DFT results

With mBJ, we obtain for ZnCd4SSe4 (Imm2) (+4.5% shear strain between [100] and [010]) a calculated smallest valence-to-conduction band gap at the same k-point of 2.007 eV.
With M06-SX, we obtain for Mg2RhAl3 (R-3m) a calculated bandgap of 0.0 eV.
Calculations on NaYO2 (P63/mmc) with DFT (PBEsol) yield a static dielectric constant of 15.
With r2SCAN+D3(BJ)-ATM, we obtain for ZrTi3N4O2 (Amm2) a highest phonon frequency at q = 0 for the cell used in the calculation of 892.7 cm-1 and an alloy formation enthalpy from the I4/mmm parent compounds Zr2N2O and Ti2N2O of 24.88 meV atom⁻¹.
With PET-MAD-S 1.6 (machine-learned potential), we obtain for ScIn2AlN4 (Cmmm) ([001] axis strained uniaxially by -2%) a strain-induced change in total energy of 4.844 meV atom⁻¹ and a uniaxial stress (+ tensile, − compressive) of -7.091 GPa.
With vdW-DF-C09, we obtain for RuB (Immm) an electronic density of states near the Fermi level (within about 0.2 eV) of 0.302 states/eV per atom and a Fermi velocity averaged over the Fermi surface of 6.262 10⁵ m/s.
Calculations on Na2LiTaO4 (Cm) with DFT (PBEsol) yield a Debye characteristic temperature from elastic data of 371.5 K.
Calculations on In2Ga4AsP3Sb2 (C2) with hybrid DFT (HSE06) yield an average volume per atom of 25 Å3/atom.
With DFT (PBEsol), we obtain for BaCrNiAs2 (I-4m2) (+3.6% (100) biaxial strain) a minimum optical phonon frequency ω_min at the Γ point (imaginary modes negative) of 74.45 cm-1.
Calculations on Ti3Mo (P4/nmm) with EAM (force field) (remark: without LO-TO splitting) yield a top zone-centre optical mode of 279 cm-1.
Calculations on ZrMo2AlN4 (P3m1) with DFT (r2SCAN) yield a volumetric mass density of 6.127 g/cc, a mean nearest-neighbor separation of 1.936 Å, a lattice parameter a of 3.150 Å, a c-axis lattice parameter of 11.55 Å and a Zr-site bond length averaged over the 4 nearest neighbours of 2.088 Å.
In experiments on Cu2CdGeS4 (Pmn21), the volume is 19.85 Å³/atom (diffraction). With DFT (PBEsol), we obtain for kesterite Cu2CdGeS4 an average volume per atom of 19 Å3/atom.